First-principles data

| formula | space group | system | functional | remark | calculated energy gap [eV] | lab value |
|---|---|---|---|---|---|---|
| (MgₓMn₁₋ₓ)₂Si (x = 0.881) | Fm3̄m | disordered solid solution | HSE06 | - | 0.46 | - |
| antiperovskite SrPt₃P | - | - | r²SCAN | - | 0.00 | band gap 0 eV (a metal, no gap) |
| Ta₂PdSe₄S₂ | C2/m | - | r²SCAN+rVV10 | - | 0.00 | - |
| Ba₃Ta₂S₇ | Cmmm | - | r²SCAN+rVV10 | - | 0.00 | - |
| InₓGa₁₋ₓSe (x = 0.896) | P6̄m2 | disordered solid solution | HSE06 | - | 1.21 | - |
| ZnGeAs1.25P0.75 | I-42d | random alloy | HSE06 | - | 1.49 | - |
| GaₓAl₁₋ₓAs (x = 0.745) | F4̄3m | disordered solid solution | HSE06 | - | 1.71 | - |
| Cu₂CdSnTe₃.₆S₀.₄ | I4̄2m | disordered solid solution | HSE06 | - | 0.69 | - |
| Ta₂.₈₇₅Ru₀.₁₂₅N₅ | Cmcm | disordered solid solution | HSE06 | - | 1.52 | - |
| Nb1.5Fe0.5O5 | C2/c | random alloy | HSE06 | - | 1.85 | - |
| ZnGaAlO4 | Imma | - | r²SCAN | - | 3.93 | - |
| (AsₓNi₁₋ₓ)₂Se₃ (x = 0.9585) | P2₁/c | disordered solid solution | HSE06 | - | 0.67 | - |
| MgGe0.375Si0.625As2 | I-42d | random alloy | HSE06 | - | 1.84 | - |
| Ag2BeGeSe4 | I-4 | - | r²SCAN | - | 1.13 | - |
| Cu₂Cd₀.₉₁₇Zn₀.₀₈₃GeSe₄ | I4̄2m | disordered solid solution | HSE06 | - | 0.85 | - |
| HfₓMo₁₋ₓO₂ (x = 0.75) | P2₁/c | disordered solid solution | HSE06 | - | 2.58 | - |
| Ga0.25In0.75TaO4 | P2/c | random alloy | HSE06 | - | 5.29 | - |
| (InₓSc₁₋ₓ)₂O₃ (x = 0.625) | Ia3̄ | disordered solid solution | HSE06 | - | 3.85 | - |
| (GdₓHo₁₋ₓ)₂Ti₂O₇ (x = 0.25) | Fd3̄m | disordered solid solution | HSE06 | 4f levels left out | 4.46 | - |
| Ti₃AlC₂ MAX phase | - | - | r²SCAN | - | 0.00 | band gap 0 eV (MAX phase, a metal, no gap) |
| CaVₓFe₁₋ₓO₃ (x = 0.5) | Pnma | disordered solid solution | HSE06 | - | 1.87 | - |
| GeₓSi₁₋ₓO₂ (x = 0.738) | P4₂/mnm | disordered solid solution | HSE06 | - | 4.42 | - |
| Sn0.485Ti0.515Se2 | P-3m1 | random alloy | HSE06 | - | 0.60 | - |
| B0.967V0.033N | P63/mmc | random alloy | HSE06 | The cell didn't keep the structure that is given, since its atoms moved up to 1.1 Å from their sites, so its values are those of a distorted form | 3.28 | - |
| BPₓAs₁₋ₓO₄ (x = 0.762) | I4̄ | disordered solid solution | HSE06 | - | 7.77 | - |
| In₂Se₃ | P3̄m1 | - | r²SCAN+rVV10 | - | 0.28 | In2Se3 (alpha (3R), rhombohedral layered, R3m): band gap 1.25 eV (300 K, scanning tunnelling spectroscopy) |
| Si(S₁₋ₓSeₓ)₂ (x = 0.75) | Ibam | disordered solid solution | HSE06 | - | 2.86 | - |
| BaVO₃ | Pm3̄m | - | r²SCAN | - | 0.00 | - |
| CuInₓRh₁₋ₓO₂ (x = 0.733) | R3̄m | disordered solid solution | HSE06 | - | 2.08 | - |
| GdV0.125Ga0.875O3 | Pnma | random alloy | HSE06 | - | 3.08 | - |
| GdV0.625Al0.375O3 | Pnma | random alloy | HSE06 | - | 2.49 | - |
| Bi2Te2Se0.267S0.733 | R-3m | random alloy | HSE06 | - | 0.74 | - |